Rb2Rh3Te6 in No. 12 was studied in r2SCAN+rVV10, where its magnetic moment equals 0.0 μB/atom. Bi3Sb2Te2 in No. 12 was studied in r2SCAN+rVV10, where its magnetic moment equals 0.0 μB/atom. AsTeSe in No. 12 was studied in HSE06+D3, where its magnetic moment equals 0.0 μB/atom. Within HSE06, Zn4TeS3 in P-43m is found to have a magnetic moment of 0.0 μB/atom. PbBi4Te7 in No. 164 was studied in optB86b-vdW, where its magnetic moment equals 0.0 μB/atom. Mn2CrO4 in No. 15 was studied in r²SCAN, where its magnetic moment equals 0.0 μB/atom. When Mn2CrO4 (spinel) is measured, the saturation moment per atom is 0.154 μB. GaMo4Se4S4 in No. 216 was studied in r²SCAN (remark: the magnetic order is undecided), where its magnetic moment equals 0.1 μB/atom. Within r2SCAN+U, Ni11NbO8(BO3)4 in No. 26 (remark: the magnetic order is undecided) is found to have a magnetic moment of 0.0 μB/atom. AcPtAl in No. 62 was studied in r²SCAN, where its magnetic moment equals 0.0 μB/atom. SrLaMgTaO6 in No. 7 was studied in r²SCAN, where its magnetic moment equals 0.0 μB/atom. MoPt in P4/mmm was studied in r²SCAN, where its magnetic moment equals 0.0 μB/atom. Within r2SCAN+rVV10, HfZr2N4 in No. 62 is found to have a magnetic moment of 0.0 μB/atom. Y4InSe3 in No. 139 was studied in r²SCAN, where its magnetic moment equals 0.0 μB/atom. Within r2SCAN+U, Zn(IO3)2 in No. 4 is found to have a magnetic moment of 0.0 μB/atom. Y3SiSe2 in No. 71 was studied in r²SCAN, where its magnetic moment equals 0.0 μB/atom. Within r²SCAN, Rh3Bi2S2 in C2/m is found to have a magnetic moment of 0.0 μB/atom. K2Ca4Si8O21 in No. 2 was studied in r²SCAN, where its magnetic moment equals 0.0 μB/atom. Within r2SCAN+rVV10, Ge3TeSe2 in C2/m is found to have a magnetic moment of 0.0 μB/atom. Hf2Fe7 in No. 12 was studied in r2SCAN+rVV10, where its magnetic moment equals 1.7 μB/atom. Na2Pd4Ga3 in Cmce was studied in r²SCAN, where its magnetic moment equals 0.0 μB/atom. Within r2SCAN+rVV10, TlSn4Se8 in R-3m is found to have a magnetic moment of 0.0 μB/atom. Within r²SCAN, NaIr2Ga2 in No. 129 is found to have a magnetic moment of 0.0 μB/atom. AgGaSeS in No. 24 was studied in HSE06, where its magnetic moment equals 0.0 μB/atom. Dy4Rh7Ge6 in No. 229 was studied in r²SCAN (remark: 4f moments left out), where its magnetic moment equals 0.0 μB/atom. Hf2CuGe4 in No. 63 was studied in PBEsol, where its magnetic moment equals 0.0 μB/atom. Within HSE06, SrPdTeO6 in No. 149 is found to have a magnetic moment of 0.0 μB/atom. Zr4Fe4Si7 in I4/mmm was studied in r²SCAN, where its magnetic moment equals 0.0 μB/atom. cubic Laves phase HfFe2 was studied in r²SCAN, where its magnetic moment equals 1.2 μB/atom. As measured, it has a net moment of 1.12 μB/atom (at 4.2 K). Yb2Cr2C3 in No. 12 was studied in r²SCAN (remark: the magnetic order is undecided), where its magnetic moment equals 0.0 μB/atom. Within r2SCAN+rVV10, Y2MoTe3O12 in No. 62 is found to have a magnetic moment of 0.0 μB/atom. half-Heusler TiCoSb was studied in r²SCAN, where its magnetic moment equals 0.0 μB/atom. Within r2SCAN+U, monoclinic wolframite-type CuWO4 is found to have a magnetic moment of 0.0 μB/atom.